DFT results

We ran r²SCAN shifted to the HSE06 gap on Zn3MnS4 (Pmn2_1) and found that its optical absorption edge at 1 μm⁻¹ (direct transitions only) is 3.47 eV, its calculated E_onset − Eg is 0.06 eV, its optical absorption edge at 10 μm⁻¹ (direct transitions only) is 3.98 eV, its absorption coefficient at 589 nm from direct transitions is 0.00 per μm and its η_max of an ideal 0.5 μm thick solar cell (direct transitions only) is 1.4 %.
When Sc2MgCu3 (P-3m1) is calculated with r2SCAN meta-GGA, the Sc 3d contribution to N(EF) in states per eV per Sc atom is 1.00 and the Cu 3d contribution to N(EF) in states per eV per Cu atom is 0.099.
When Sc4NiCu2Ga (R-3m) is calculated with r2SCAN meta-GGA, the C_abs/V of a small sphere in water (400–700 nm) is 19 μm²/μm³ and the C_abs/V of a small sphere in water (700–1350 nm) is 11 μm²/μm³.
When Ag2MnGeS4 (Pna2_1) is calculated with r2SCAN meta-GGA, the formation energy from the elements is -0.5 eV/atom.
When Hg4SiSe6 (Cc) is calculated with r²SCAN+rVV10, the mean atomic volume is 26 Å³ per atom. When Hg4SiSe6 (Cc) is measured, the volume is 25.87 Å³/atom (diffraction).
We ran r2SCAN meta-GGA on K3IrF6 (P2_1/c) and found that its conduction-band density-of-states effective mass is 9.6 m₀, its electron effective density of states (Nc) at 300 K is 7.5e+20 cm^-3, its energy offset of the second conduction band from the first is 0.00 eV, its density of states effective mass of holes is 45 m₀, its effective density of states in the valence band at 300 K is 7.6e+21 cm^-3 and its VB1–VB2 splitting is 0.00 eV.
When Zr4C2ON (P2/m) is calculated with r2SCAN meta-GGA, the formation energy from the elements is -1.8 eV/atom.
We ran r2SCAN meta-GGA on ordered BeSn0.5Si0.5P2 (I-4) and found that its ⟨V_Bader⟩(Be) is 2.4 Å^3, its ⟨V_Bader⟩(Sn) is 20.5 Å^3, its ⟨V_Bader⟩(Si) is 9.0 Å^3 and its ⟨V_Bader⟩(P) is 27.9 Å^3.
When TiNbCAs (P-6m2) is calculated with r2SCAN meta-GGA, the ħω_p (intraband, unscreened) is 2.34 eV, the lowest bare plasma energy over all polarisations is 2.19 eV, the lowest plasmon frequency is 21.12 eV, the solar-weighted absorptance of an optically thick sample is 45 %, the daylight transmittance of a 10 nm film is 24 % and the hyperbolic bandwidth is 0.00 eV.
We ran r2SCAN meta-GGA on Sr6Rh2Au (P-31m) and found that its rigidity modulus is 10.4 GPa, its E-modulus is 27.5 GPa, its Poisson's ratio is 0.32, its volumetric mass density is 4.52 g/cc, its bulk modulus B is 25.5 GPa and its Ranganathan–Ostoja-Starzewski anisotropy index is 0.06.
When MgRu6Si5 (Immm) is calculated with r2SCAN meta-GGA, the interband contribution to ε2 at 3 eV is 16 and the interband contribution to ε2 at 5 eV is 8.2.
When MgAl4O7 (C2/c) is calculated with r2SCAN meta-GGA, the elastic tensor component C11 is 220 GPa, the elastic tensor component C12 is 84.1 GPa, the elastic tensor component C13 is 90.5 GPa, the elastic tensor component C22 is 235 GPa, the elastic tensor component C23 is 118 GPa and the elastic tensor component C33 is 230 GPa.